EuCuO2 (R-3m): calculated and measured properties

Lattice constant a. Calculations give 3.695 Å with DFT (PBE). Experiment gives 3.632 Å (powder XRD) and 3.63 Å (diffraction).

Lattice constant c. Calculations give 17.11 Å with DFT (PBE). Experiment gives 17.074 Å (delafossite) and 17.07 Å (diffraction).

Volume. Calculations give 16.37 Å³/atom with r2SCAN meta-GGA, 16.86 Å³/atom with DFT (PBE), 16.95 Å³/atom with PET-OMat-S (machine-learned potential), 16.33 Å³/atom with r2SCAN+U and 17.01 Å³/atom with SevenNet-l3i5 (machine-learned potential). Experiment gives 16.23 Å³/atom (diffraction).